First-principles data

GdP (Fm-3m)
functional: SCAN+rVV10
magnetic moment per atom: 3.50 Bohr magnetons per atom

CeCuOTe(100) surface (P4/nmm), 8.1 Å thick layer
functional: PBEsol+SOC
magnetic moment per atom: 0.24 Bohr magnetons per atom

ordered MoIn<sub>0.5</sub>Ga<sub>0.5</sub>O<sub>4</sub> (Imm2)
functional: BEEF-vdW
magnetic moment per atom: 0.17 Bohr magnetons per atom

L21 VCo<sub>2</sub>Ga
functional: DFT (LDA)
magnetic moment per atom: 0.49 Bohr magnetons per atom
lab value: saturation moment per atom = 0.4825 μB (L2_1 cubic full Heusler, 0 K, vibrating sample magnetometry)